With GGA-PBEsol, we obtain for RbBSe3 [P21/c] a volume of 26.3 Å³/atom. Measurements on it find a volume of 26.77 Å³/atom (diffraction).

With MACE-MPA-0 (machine-learned potential), we obtain for GaBNSb [P3m1] an elastic constant C44 of 20.78 GPa.

With PBE+D3(BJ), we obtain for VPtTe4 (vanadium platinum telluride) [P2/m] a formation energy of -0.27 eV/atom.

Calculations on the Ti-W compound TiW [Pm-3m] (+1% (001) biaxial strain, out-of-plane dimension fixed) with revPBE yield a density of states within about 0.2 eV of the Fermi level of 1.657 states/eV per atom and a mean Fermi velocity of 4.482 10⁵ m/s.

Calculations on ordered In0.375Al0.625N [Pm] with GGA-PBEsol yield a formation energy of -0.84 eV/atom.

With vdW-DF-C09, we obtain for HCrO2 [Pm] a largest spin moment on one atom of 2.587 μB.

Calculations on TiTa3NbC5 [R3m] (+0.75% biaxial strain in the (10-10) plane) with GGA-PBEsol yield a density of states within about 0.2 eV of the Fermi level of 0.308 states/eV per atom.

Calculations on ordered Hg0.5Mg0.5Se [P3m1] with GGA-PBEsol yield a volume of 27.6 Å³/atom.

Calculations on Ge7C [P3m1] with GFN1-xTB (tight binding) yield a lowest optical phonon at the zone centre (negative if imaginary) of 39.56 cm⁻¹.

Calculations on the Ag-Cu-Sn compound Ag2CuSn [P3m1] (at 20 gigapascals) with r²SCAN yield a volume of 15.5 Å³/atom.

With LDA, we obtain for body-centered cubic nickel a magnetic moment of 0.55 μB/atom. In experiments on Ni (bcc, Im-3m), the saturation moment per atom is 0.52 μB (film under 3.5 nm thick on GaAs(001)).

Calculations on the Co-Cu-Al compound CoCuAl5 [Cm] (-0.5% (010) biaxial strain) with GGA-PBEsol yield a computed band gap of 0.00 eV.

With GGA-PBE, we obtain for ordered In0.5Al0.5P [P-4m2] (+1.6% (001) biaxial strain, out-of-plane dimension fixed) a lowest optical phonon at the zone centre (negative if imaginary) of 105.2 cm⁻¹.

With GGA-PBEsol, we obtain for ordered Cd0.5Zn0.5WO4 [P2] (-3% (001) biaxial strain) (remark: doubtful) a hole mass (harmonic mean over directions) of 1.345 m_e.

Calculations on the Zn-Pb compound ZnPb3 [P63/mmc] with GGA-PBE yield a density of states within about 0.2 eV of the Fermi level of 0.484 states/eV per atom and an energy relative to the Fm-3m structure of -1.76 meV/atom.

Calculations on ScInN2 [P4/mmm] with r²SCAN yield a density of 6.432 g/cm³, a mean distance to the nearest neighbour of 2.290 Å, a lattice constant a of 3.238 Å, a lattice constant c of 4.623 Å and a mean distance from the In site to its 6 nearest neighbours of 2.297 Å.